First-principles data

Calculations on the (10-11) surface of GeBi2Se2Te2 (R-3m) (3.6 Å film) with GGA-PBEsol yield an ionization potential of 4.49 eV.

With PET-OMAD-S (machine-learned potential), we obtain for a two-dimensional crystal of W$_{3}$S$_{4}$Se$_{2}$ (Cm) (1-layer slab) (remark: doubtful: it includes the strain energy of another functional's geometry) a ΔH$_{f}$ of -0.79 eV atom⁻¹.

Calculations on the He$_{i}$[0] defect in GeSi$_{3}$O$_{8}$ (Cmmm) (pure-element reservoirs, 24-atom supercell) with MACE-MPA-0 (machine-learned potential) yield a ΔE$_{f}$ of 0.86 eV.

With r²SCAN, we obtain for a thin film exposing the (001) face of InTe (~9 Å thick) a vacuum work function of 4.63 eV.

Calculations on Ag$_{2}$Y$_{3}$ (P4/mbm) with GGA-PBE (remark: without LO-TO splitting) yield a top zone-centre optical mode of 139 cm-1.

Calculations on the Cl$_{O}$ defect in rutile RuO$_{2}$ (substitution level 1/16) with r²SCAN yield a density of states N(E) averaged over approximately E$_{F}$ ± 0.4 eV of 0.589 states/eV per atom.

Calculations on the Br$_{Se}$ defect in Cu$_{4}$OSe (P-43m) (substitution level 1/4) with GGA-PBEsol yield an a-axis length of 4.683 Å, a mean dopant-site bond length (CN = 4) of 2.264 Å and a ΔV$_{atom}$/V$_{atom}$ of 1.131 %.

With PET-OMat-S (machine-learned potential), we obtain for SnSrS$_{2}$(010) (P2$_{1}$/c) (17.5 Å thick film) a surface energy of 0.21 J m-2.

Calculations on Cu substituting for Ni in CoNiSi4 (P4/mmm) (1 in 4) with r²SCAN yield an a-axis length of 3.785 Å, a c of 5.342 Å, a mean dopant-site bond length (CN = 8) of 2.372 Å and a ΔV$_{atom}$/V$_{atom}$ of 1.027 %.

Calculations on tetragonal rutile SnO$_{2}$(100) (9.5 Å thick film) with HSE yield a calculated electronic band gap of 3.05 eV. Experiment gives SnO2 (P42/mnm) a band gap of 3.6 eV (n-type).

Calculations on zinc blende BAs with GGA-PBEsol yield a bulk modulus B$_{0}$ of 141 GPa. Measurements on BAs (F-43m) find a bulk modulus of 142 GPa (cubic, single crystal).

With GGA-PBE, we obtain for TiHf$_{2}$CN$_{2}$ (P-3m1) a bulk modulus B$_{0}$ of 253 GPa.

With GGA-PBEsol, we obtain for the V$_{Ba}$[0] defect in InBaBO$_{3}$F$_{2}$ (P-62c) (supercell of 48 atoms) a calculated maximum bandgap in the neighbourhood of the Fermi energy of 3.642 eV and a calculated highest occupied to lowest unoccupied eigenvalue gap of 0.000 eV.

With DFT-LDA, we obtain for a sheet of Sn2PtSSe5 (Cm) (1 layer) a calculated direct band gap of 1.495 eV.

With GGA-PBEsol, we obtain for Zr$_{3}$SiGe$_{2}$N$_{8}$ (C2) a m$_{h}$* (harmonic average over directions) of 0.823 m_0.

Calculations on a neutral Hf vacancy in HfZr2CN2 (P3m1) (24-atom cell, from the pure elements) with PET-MAD-S 1.6 (machine-learned potential) yield a ΔE$_{f}$ of 5.26 eV.

Calculations on the V$_{In}$[0] defect in InZr$_{2}$C MAX phase (pure-element reservoirs, 32-atom supercell) with PET-OMAD-S (machine-learned potential) yield a ΔE$_{f}$ of 2.40 eV.

Calculations on wurtzite GaN(10-10) (P6$_{3}$mc) (8.3 Å thick film) with HSE06@PBE yield a calculated direct band gap of 2.864 eV. Experimentally, bulk GaN (wurtzite, P63mc) has a band gap of 3.5 eV.

With rev-vdW-DF2, we obtain for MgSn2Ge3O6 (Pmm2) (remark: doubtful: it includes the strain energy of another functional's geometry) a ΔH$_{f}$ of -1.51 eV atom⁻¹.

With r²SCAN+SOC, we obtain for WC-type MoP(11-20) (8.1 Å thick film) a surface energy of 2.61 J m-2.

Calculations on Al$_{2}$CO(11-20) (P-6m2) (8.6 Å thick film) with DFT-LDA yield a CBM depth below vacuum of 3.08 eV.

With rev-vdW-DF2, we obtain for a two-dimensional crystal of NiO$_{8}$Cl$_{2}$ (R-3) (1-layer slab) an ionization potential of 8.11 eV.

With r²SCAN+D3(BJ), we obtain for Ga$_{3}$PAs$_{2}$(11-20) (P3m1) (7.9 Å thick film) a CBM depth below vacuum of 4.03 eV.

With HSE06@PBE, we obtain for the As$_{Se}$ defect in SnSe$_{2}$ (I-42d) (substitution level 1/20) a calculated maximum bandgap in the neighbourhood of the Fermi energy of 1.325 eV, a calculated highest occupied to lowest unoccupied eigenvalue gap of 1.325 eV, a total spin moment m$_{s}$ of the cell of 1 μ_B and a highest spin magnetic moment among all atomic sites of 0.290 μ_B. When undoped SnSe2 (P-3m1) is measured, the band gap is 1.23 eV (piezoreflectance and absorption).

With r²SCAN+rVV10, we obtain for Ir$_{3}$LaB$_{2}$ (P6/mmm) a density of states N(E) averaged over approximately E$_{F}$ ± 0.4 eV of 0.349 states/eV per atom.

Calculations on the (010) surface of α-SnS (Pnma) (8.0 Å film) with GGA-PBE yield an average nearest-neighbour interatomic distance of 2.561 Å, a film thickness (nucleus to nucleus) of 5.915 Å and a shortest interatomic distance of 2.520 Å.

Calculations on Re2Cr (P-3m1) with GGA-PBE yield an a-axis length of 2.728 Å, a c of 6.560 Å, a density of 16.67 g cm⁻³, an average nearest-neighbour interatomic distance of 2.652 Å and a shortest interatomic distance of 2.652 Å.

Calculations on the Al$_{Sn}$ defect (next to 3 Ge and 1 Sn) in Sn$_{5}$Ge$_{3}$Si$_{2}$ (R3m) (Al doping level: 6.67%) with GGA-PBEsol yield a density of states N(E) averaged over approximately E$_{F}$ ± 0.4 eV of 0.142 states/eV per atom.

With GGA-PBEsol, we obtain for the Cu$_{Co}$ defect (6-fold site) in Co$_{7}$Zr$_{4}$Si$_{6}$ (Im-3m) (substitution level 1/14) (remark: doubtful) a density of states N(E) averaged over approximately E$_{F}$ ± 0.4 eV of 0.480 states/eV per atom.

With GGA-PBEsol, we obtain for Ni3Sn-type CdMg$_{3}$(0001) (5.1 Å thick film) a vacuum work function of 3.83 eV.

Calculations on SnSiO$_{4}$(100) (P-42$_{1}$m) (6.8 Å thick film) with MACE-MPA-0+D3(BJ) (machine-learned potential) yield a surface energy of 1.27 J m-2.

With GGA-PBEsol, we obtain for Sr3CdF8 (Pm-3m) a calculated electronic band gap of 4.83 eV.